{"compound": "CoAl₄", "space_group": "#139", "method": "rSCAN", "density of states within about 0.2 eV of the Fermi level [states/eV per atom]": 0.393}
{"compound": "Cu₂ZnGeSeSTe₂", "space_group": "#8", "method": "r²SCAN", "density of states within about 0.2 eV of the Fermi level [states/eV per atom]": 0.068}
{"compound": "FePt₂In", "space_group": "#123", "method": "GGA-PBEsol", "remark": "not the ground state", "density of states within about 0.2 eV of the Fermi level [states/eV per atom]": 0.676, "mean Fermi velocity [10⁵ m/s]": 4.105, "spin polarisation near the Fermi level [%]": -56.06, "shear modulus (Hill average) [GPa]": 56.08, "Young's modulus (Hill average) [GPa]": 153.4, "elastic constant C11 [GPa]": 270.6}
{"compound": "TaIr₂B₄", "space_group": "#71", "method": "SCAN+rVV10", "density of states within about 0.2 eV of the Fermi level [states/eV per atom]": 0.177}
{"compound": "W2AlSi3", "space_group": "P4mm", "method": "HSE03", "density of states within about 0.2 eV of the Fermi level [states/eV per atom]": 0.294}
{"compound": "Hg₂Pd₃", "space_group": "#12", "system": "lattice parameters set to Hg₂Ag₃ values", "method": "r²SCAN", "density of states within about 0.2 eV of the Fermi level [states/eV per atom]": 0.435}
{"compound": "CoMn", "space_group": "#221", "method": "WC", "density of states within about 0.2 eV of the Fermi level [states/eV per atom]": 0.885, "mean Fermi velocity [10⁵ m/s]": 3.237, "spin polarisation near the Fermi level [%]": 82.23, "largest spin moment on one atom [μB]": 2.744}
{"compound": "AuSbAs2", "space_group": "I-42d", "method": "r2SCAN+D3(BJ)", "density of states within about 0.2 eV of the Fermi level [states/eV per atom]": 0.188}
{"compound": "ScHfZnGa", "space_group": "#99", "method": "r²SCAN", "density of states within about 0.2 eV of the Fermi level [states/eV per atom]": 0.337, "mean Fermi velocity [10⁵ m/s]": 2.969, "Drude plasma energy (mean over directions) [eV]": 2.243, "Drude plasma energy (along c) [eV]": 2.069, "resistivity times mean free path, ρλ (mean over directions) [10⁻¹⁶ Ω m²]": 43.78, "resistivity times mean free path, ρλ (in the basal plane) [10⁻¹⁶ Ω m²]": 46.35}
{"compound": "TaCuAl", "space_group": "#189", "method": "WC", "density of states within about 0.2 eV of the Fermi level [states/eV per atom]": 0.537}
{"compound": "La₂Cu₂GeGa", "space_group": "#187", "method": "GGA-PBEsol", "density of states within about 0.2 eV of the Fermi level [states/eV per atom]": 0.838, "shear modulus (Hill average) [GPa]": 29.65, "Young's modulus (Hill average) [GPa]": 78.93, "elastic constant C11 [GPa]": 136.2, "elastic constant C12 [GPa]": 58.59, "elastic constant C13 [GPa]": 64.05}
{"compound": "La₂Rh₃Ge", "space_group": "#166", "system": "biaxial ε∥ = -1.5%, (0001) plane", "method": "HSE", "density of states within about 0.2 eV of the Fermi level [states/eV per atom]": 0.412, "energy relative to the unstrained cell [meV/atom]": 5.290, "mean in-plane stress, positive in tension [GPa]": -3.000}
{"compound": "MoFe₃Si₂", "space_group": "#123", "system": "+0.8% [001] uniaxial strain", "method": "LDA (VWN)", "density of states within about 0.2 eV of the Fermi level [states/eV per atom]": 0.611}
{"compound": "TiRu₂RhAl₂", "space_group": "#65", "system": "-1.2% [010] uniaxial strain", "method": "GGA-PBEsol", "density of states within about 0.2 eV of the Fermi level [states/eV per atom]": 0.415, "energy relative to the unstrained cell [meV/atom]": 1.725, "uniaxial stress, positive in tension [GPa]": -3.398}
{"compound": "ZrV5Ga2N2", "space_group": "Amm2", "method": "r2SCAN+SOC", "density of states within about 0.2 eV of the Fermi level [states/eV per atom]": 0.748}
{"compound": "PtAgCu2", "space_group": "Fm-3m", "method": "PBEsol+SOC", "density of states within about 0.2 eV of the Fermi level [states/eV per atom]": 0.307}
{"compound": "MnP-type tungsten phosphide", "system": "biaxial ε∥ = +1.5%, (001) plane", "method": "WC", "density of states within about 0.2 eV of the Fermi level [states/eV per atom]": 0.431}
{"compound": "TaRh₂Al", "space_group": "#123", "method": "GGA-PBEsol", "density of states within about 0.2 eV of the Fermi level [states/eV per atom]": 0.504, "mean Fermi velocity [10⁵ m/s]": 5.901, "shear modulus (Hill average) [GPa]": 117.7, "Young's modulus (Hill average) [GPa]": 302.9, "elastic constant C11 [GPa]": 412.3, "elastic constant C12 [GPa]": 127.7}
{"compound": "AgAl₅", "space_group": "#189", "method": "PBEsol+D3(BJ)", "density of states within about 0.2 eV of the Fermi level [states/eV per atom]": 0.394}
{"compound": "manganese diantimonide (MnSb₂)", "space_group": "#140", "method": "SCAN", "density of states within about 0.2 eV of the Fermi level [states/eV per atom]": 0.502, "largest spin moment on one atom [μB]": 3.742, "experiment": "MnSb2 (Pnnm): ordered moment = 2.7 μB (for Mn, 4 K, powder neutron diffraction)"}
{"compound": "Zr2Mo", "space_group": "P-3m1", "system": "on the lattice of Ta2Mo", "method": "GGA-PBEsol", "density of states within about 0.2 eV of the Fermi level [states/eV per atom]": 1.275, "Drude plasma energy (mean over directions) [eV]": 5.817, "Drude plasma energy (in the basal plane) [eV]": 5.860, "Drude plasma energy (along c) [eV]": 5.731, "resistivity times mean free path, ρλ (mean over directions) [10⁻¹⁶ Ω m²]": 6.542, "resistivity times mean free path, ρλ (in the basal plane) [10⁻¹⁶ Ω m²]": 6.377}
{"compound": "Ir₃CuAl₄", "space_group": "#123", "method": "r2SCAN+SOC", "density of states within about 0.2 eV of the Fermi level [states/eV per atom]": 0.309}
{"compound": "Cu₃Sn₄", "space_group": "#12", "method": "r²SCAN", "density of states within about 0.2 eV of the Fermi level [states/eV per atom]": 0.340}
{"compound": "MoPt₂", "space_group": "#71", "system": "biaxial ε∥ = -0.8%, (100) plane", "method": "HSE", "density of states within about 0.2 eV of the Fermi level [states/eV per atom]": 0.480, "mean Fermi velocity [10⁵ m/s]": 6.491, "energy relative to the unstrained cell [meV/atom]": 3.500, "mean in-plane stress, positive in tension [GPa]": -4.910}